{"formula": "WBi₂O₆", "sg": "C2/m, No. 12", "case": "-4.5% uniaxial strain along [010]", "xc": "r²SCAN", "harmonic average of the effective mass of holes over crystal directions [m₀]": 2.490, "uniaxial normal stress (compression negative) [GPa]": -11.88}
{"formula": "beta-SnS", "sg": "Cmcm, No. 63", "case": "+1% biaxial strain in the (001) plane", "xc": "HSE06", "cell volume per atom [Å3/atom]": 24.8, "measured": "unstrained SnS (Pnma): volume = 24.31 Å³/atom (diffraction)"}